Simulation summary

Q: What does r2SCAN meta-GGA give for Pt2TiZn (space group I4/mmm, tetragonal)?
A: The shear elastic modulus is 85 GPa and the Young's modulus of elasticity is 226 GPa.

Q: What does HSE06 hybrid DFT give for 1T-HfSe2 (space group P-3m1, trigonal)?
A: The computed lowest direct bandgap is 2.27 eV and the computed SOC-corrected band gap is 1.00 eV.
Measurements on HfSe2 (P-3m1) find a smallest direct gap of 2.02 eV (1T, reflectivity) and a band gap of 1.13 eV (CdI2 type, indirect, optical absorption).

Q: What does r2SCAN meta-GGA give for the BiO2Y2(311) surface (space group Cmce, orthorhombic)?
A: The E_vac − E_VBM is 3.37 eV.

Task: estimate the r2SCAN meta-GGA result for the N2PaTh(110) surface (space group P4/mmm, tetragonal).
Answer: surface energy 1.55 J m-2

Task: estimate the r2SCAN meta-GGA result for O7Pm2Zr2 (space group P21, monoclinic).
Answer: theoretical density 6.43 g/cc and energy above the lowest-energy combination of other phases 17 meV/atom

Task: estimate the r2SCAN+rVV10 result for Mo16Se31 (space group R3m, rhombohedral) (no spin).
Answer: theoretical density 6.74 g/cc and atomisation energy per atom 4.53 eV atom⁻¹

Task: estimate the r2SCAN with spin-orbit coupling result for BaLu2Hf4S12 (space group C2/m).
Answer: spin splitting at the top of the valence band with the r2SCAN meta-GGA 0.000 meV, linear-in-k spin-splitting parameter of the valence band edge from r²SCAN 0.00 eV Å, Rashba contribution to the spin texture at the valence band edge (r2SCAN) 0.00 %, r2SCAN spin splitting at the conduction band minimum 0.000 meV and CBM k-linear spin-splitting strength (r2SCAN+SOC) 0.00 eV Å

Q: What does r2SCAN+rVV10 give for CsLa2YTe4 (space group R-3m)?
A: The ΔEf is -1.72 eV atom⁻¹.

Q: What does HSE06 hybrid DFT give for Ba3Cu2O5Sc2Se2 (space group I4/mmm, tetragonal)?
A: The computed bandgap energy is 2.80 eV.
When Ba3Cu2O5Sc2Se2 (I4/mmm) is measured, the band gap is 3.09 eV (powder, diffuse reflectance).

Q: What does HSE06 hybrid DFT give for Sr3Be2O3Te2 (space group R32)?
A: The volume is 22.7 Å³/atom.

Task: estimate the r2SCAN+U result for ZnV7O17 (space group P2).
Answer: computed bandgap energy 1.29 eV

Q: What does r2SCAN meta-GGA give for the Au2Ca5Tl4(401) surface (space group Pbam, orthorhombic)?
A: The surface energy is 0.69 J m-2.

Q: What does r2SCAN+rVV10 give for AgAlS2 (space group P-4m2, tetragonal) (face: (0 0 1))?
A: The proportion of the equilibrium crystal habit covered by {001} faces is 9 %.

Task: estimate the r2SCAN meta-GGA result for Ba6Ru3O14 (space group P3).
Answer: volume 17.9 Å³/atom

Q: What does r2SCAN meta-GGA give for Ac3GeS2 (space group C2/c, monoclinic)?
A: The computed bandgap energy is 0.00 eV.

Task: estimate the r2SCAN meta-GGA result for IrPtB2 (space group Pmma).
Answer: theoretical density 13.77 g/cc, energy above the lowest-energy combination of other phases 156 meV/atom, atomisation energy per atom 6.38 eV atom⁻¹ and density of states at the Fermi level 0.24 per eV per atom

Q: What does r2SCAN meta-GGA give for Ga3IrSr2 (space group P-6m2, hexagonal)?
A: The ΔEf is -0.58 eV atom⁻¹.

Task: estimate the r2SCAN meta-GGA result for the (101) surface of YCu2ScS4 (space group P21/m).
Answer: surface energy 0.57 J m-2

Task: estimate the RPBE result for the Ni7Pt48Y2Zn7(111) surface (space group Fm-3m, cubic).
Answer: hydrogen adsorption energy calculated with the RPBE functional -0.46 eV, RPBE Ead(OH) -0.41 eV and E_ads(H) − E_ads(OH) (RPBE) -0.05 eV

Task: estimate the r2SCAN+rVV10 result for Be2Cd3S6Zn (space group I-42d, tetragonal).
Answer: net magnetization 0.00 μ_B/atom

Q: What does r2SCAN meta-GGA give for GeNi4Y (space group Cccm, orthorhombic)?
A: The shear elastic modulus is 69 GPa and the Young's modulus of elasticity is 180 GPa.

Task: estimate the HSE06 hybrid DFT result for Sr3Ti2Ta2O12 (space group Pn-3m).
Answer: computed bandgap energy 3.53 eV

Task: estimate the DD-r2SCANH with spin-orbit coupling result for AgCu2HfLiS2Te2 (space group Cmm2, orthorhombic).
Answer: bandgap difference (lowest direct − fundamental, DD-r2SCANH) 0.26 eV

Task: estimate the r2SCAN meta-GGA result for the BiGeO6Sb(2-1-12) surface (space group P312, trigonal).
Answer: surface energy 1.00 J m-2

Q: What does r2SCAN+rVV10 give for MgZn3Ga2Sb2N8 (space group P1)?
A: The ΔEf is -0.32 eV atom⁻¹.

Q: What does r2SCAN+rVV10 give for the C14Cs3(001) surface (space group C2/m, monoclinic) (another cut)?
A: The surface energy is 0.55 J m-2.

Q: What does r2SCAN+rVV10 give for BaFeO4 (space group Pnma, orthorhombic)?
A: The shear elastic modulus is 16 GPa and the Young's modulus of elasticity is 45 GPa.

Q: What does r2SCAN+rVV10 give for AlMn2N3 (space group P-3m1, trigonal)?
A: The ΔEf is -0.88 eV atom⁻¹.

Q: What does r2SCAN meta-GGA give for the IrRuY2(114) surface (space group P4/mmm, tetragonal)?
A: The surface energy is 1.82 J m-2.

Q: What does r2SCAN meta-GGA give for AlO3Pr (space group I4/mcm, tetragonal)?
A: The theoretical density is 6.68 g/cc and the energy above the lowest-energy combination of other phases is -97 meV/atom.

Task: estimate the DFT (PBEsol) result for the HfN2SbTi2(10-11) surface (space group P63/mmc, hexagonal).
Answer: surface energy 1.44 J m-2

Q: What does r2SCAN meta-GGA give for the Fe3NiZr2(211) surface (space group P-43m, cubic)?
A: The surface energy is 2.27 J m-2.